Calculated properties

According to r2SCAN meta-GGA, monoclinic Cs$_2$TeSOF$_4$ [Cm] has a lowest q = 0 optical phonon frequency ν$_{opt}$ (minus sign if imaginary) of 40.33 1/cm, a mean clamped-ion dielectric constant of 2.571 and a direction-averaged n(0) of 1.604.
According to mBJ, wurtzite InN [P6$_3$mc] (-1.6% strain applied along the [11-20] axis) has a theoretical bandgap energy of 0.78 eV. Measurements on unstrained InN (P63mc) find a band gap of 0.7 eV (photoluminescence).
According to DFT-LDA, K2CdPbO4 [P2/m] has a V/N of 14.6 Å³ per atom.
At the PET-MAD-S 1.6+D3(BJ) (machine-learned potential) level, trigonal PSCl [P3m1] shows a lowest q = 0 optical phonon frequency ν$_{opt}$ (minus sign if imaginary) of 58.33 1/cm.
At the DFT (PBEsol) level, Fe6CoNi3 [Amm2] (remark: doubtful: the cell and its end members may not have kept one structure) shows a mixing enthalpy with respect to Fmmm Fe$_3$Co$_2$ and Fmmm Fe$_3$Ni$_2$ of 19.56 meV atom⁻¹.
At the DFT (PBEsol) level, trigonal ordered Cd$_{0.5}$Zn$_{0.5}$Te [P3m1] (keeping the MgZnTe$_2$ lattice) shows a theoretical bandgap energy of 0.75 eV.
According to DFT (PBEsol), orthorhombic Tl$_3$VO$_4$ [Imm2] (+0.75% strain applied along the [100] axis) (remark: without LO-TO splitting) has a highest phonon wavenumber at q = 0 (without LO–TO splitting) of 818 1/cm.
According to DFT (PBEsol), beta-Pt$_2$Si has a ΔE$_f$ of -0.67 eV atom⁻¹. Measurements on Pt2Si (I4/mmm) find a formation enthalpy of -190 kJ/mol (298.15 K, calorimetry).
At the r2SCAN meta-GGA level, PdPtZn10 [C2/m] shows a near-Fermi-level density of states (DOS, window half-width ≈ 0.4 eV) of 0.233 states/eV per atom.
According to r2SCAN meta-GGA, monoclinic ordered Cd$_{0.5}$Hg$_{0.5}$S [C2] (remark: without LO-TO splitting) has a highest phonon wavenumber at q = 0 (without LO–TO splitting) of 329 1/cm.
According to DFT (PBEsol), TaP [Cmcm] (remark: doubtful) has a lowest q = 0 optical phonon frequency ν$_{opt}$ (minus sign if imaginary) of 85.16 1/cm.
According to DFT-LDA, L12 VNi$_3$ has a near-Fermi-level density of states (DOS, window half-width ≈ 0.4 eV) of 1.252 states/eV per atom, a spin polarization near E$_F$ of 46.46 % and a largest atomic spin magnetic moment of 0.834 Bohr magnetons.